First-principles data

## Ir3LaGeSi (P6/mmm, hexagonal)
RPBE results
computed bandgap: 0.00 eV

## AlGa5As6 (P3m1, trigonal), +1.6% uniaxial strain parallel to [1-100]
HSE06@PBE results
computed bandgap: 0.84 eV

## MnO2 (P4_2nm, tetragonal)
HSE06 hybrid DFT results
computed bandgap: 2.29 eV
expt.: MnO2 (β, P42/mnm): band gap = 0.26 eV

## AlCd2AgTe4 (Pmm2, orthorhombic)
PBE+D4 results
computed bandgap: 0.00 eV

## Na3SbS4 (P-42_1c, tetragonal), at 3 GPa
DFT (PBEsol) results
computed bandgap: 1.73 eV

## In4PO4I (C2/m, monoclinic), keeping the Bi4PO4I lattice
DFT-LDA results
computed bandgap: 0.00 eV

## cubic SrF2, +1% biaxial strain in (110), no Poisson relaxation
GW (G0W0 from PBE) results
computed bandgap: 10.09 eV

## ZrBaO2Cl2 (P4mm, tetragonal)
HSE06@PBE results
computed bandgap: 3.75 eV

## MgAl2O4 spinel (Fd-3m), at 10 GPa
HSE06@PBE results
computed bandgap: 7.56 eV

## WP (Pnma, orthorhombic), keeping the FeP lattice
AM05 results
computed bandgap: 0.00 eV
expt.: unstrained WP (B31, Pnma): band gap = 0 eV (a metal, no gap)

## Cu2O (Pn-3m, cubic), [001], [110] shear strain component = +4.5%
DFT (PBEsol) results
computed bandgap: 0.56 eV
expt.: unstrained Cu2O (Pn-3m): band gap = 2.1 eV (direct)

## GaIn3Te4 (I422, tetragonal), +0.75% (001) biaxial strain
MS2 results
computed bandgap: 0.00 eV

## Zn3MgS4 (P3m1, trigonal)
HSE06@PBE results
computed bandgap: 3.56 eV
expt.: Zn0.75Mg0.25S (alloy, P63mc): band gap = 3.95 eV (film, 300 K, optical transmission)

## Ge2Y2Te5 (P-3m1, trigonal), -1.5% uniaxial strain parallel to [1-100]
GLLB-SC results
computed bandgap: 1.47 eV

## Ga3AlN4 (Cm, monoclinic), 46% unlike-species pairs, Cm ordering
GLLB-SC results
computed bandgap: 3.97 eV
expt.: Al0.25Ga0.75N (alloy, amorphous): optical gap = 4.1 eV (film, from transmission cutoff near 300 nm, UV-visible transmission)

## ZnCu (R-3m, rhombohedral), +2.25% (0001) biaxial strain
PW91 results
computed bandgap: 0.00 eV
expt.: unstrained ZnCu (Pm-3m): band gap = 0 eV (metallic, no gap)

## AlOCl, two-dimensional structure
DFT (PBEsol) results
computed bandgap: 5.89 eV

## InGaTe2 (Pmn21)
rSCAN results
computed bandgap: 0.00 eV

## SnSi5C6 (R3, rhombohedral), -1.6% (0001) biaxial strain
PBE+D3(BJ) results
computed bandgap: 2.32 eV

## orthorhombic perovskite TiBaO3, +1.5% biaxial strain in (001), no Poisson relaxation
HSE06 hybrid DFT results
computed bandgap: 3.92 eV
expt.: unstrained TiBaO3 (P4mm): band gap = 3.55 eV (polycrystal, optical band gap)

## cubic perovskite CsCdF3 (Pm-3m)
GLLB-SC results
computed bandgap: 6.36 eV

## Ce3ZrO8 (C2/c)
HSE06 hybrid DFT results
computed bandgap: 3.56 eV

## In2Bi2As3Br3, two-dimensional structure
vdW-DF-cx results
computed bandgap: 0.45 eV

## FeCrSeTe (P3m1, trigonal)
PW91 results
computed bandgap: 0.00 eV

## Sn2CdMgO6 (R3, rhombohedral), +1% biaxial strain in (0001), no Poisson relaxation
PBEsol+D3 results
computed bandgap: 1.50 eV

## Pb3Cd2Se2Te3 (Cm, monoclinic), keeping the Cd2Hg3Se2Te3 lattice
B3LYP results
computed bandgap: 1.39 eV

## HgTe (P3221)
GLLB-SC results
computed bandgap: 1.19 eV
expt.: HgTe (phase not stated): band gap = 0.0 eV (zero-gap material)

## SnGeSeTe (R3m, rhombohedral)
HSE06@PBE results
computed bandgap: 0.74 eV

## Ge2SbAsTe5 (P3m1, trigonal), +1.5% biaxial strain in (0001), no Poisson relaxation
LDA+SOC results
remark: doubtful: the gap is so narrow that the bands may be crossed or inverted
computed bandgap: 0.05 eV

## GeSi9 (Cm, monoclinic), -2% uniaxial strain parallel to [010]
DFT-LDA results
computed bandgap: 0.30 eV

## TaHf2ScO8 (I-4, tetragonal), +3% biaxial strain in (001), no Poisson relaxation
HSE06 hybrid DFT results
computed bandgap: 5.16 eV

## CdPbSSe (R3m, rhombohedral), +2% (11-20) biaxial strain
AM05 results
computed bandgap: 0.55 eV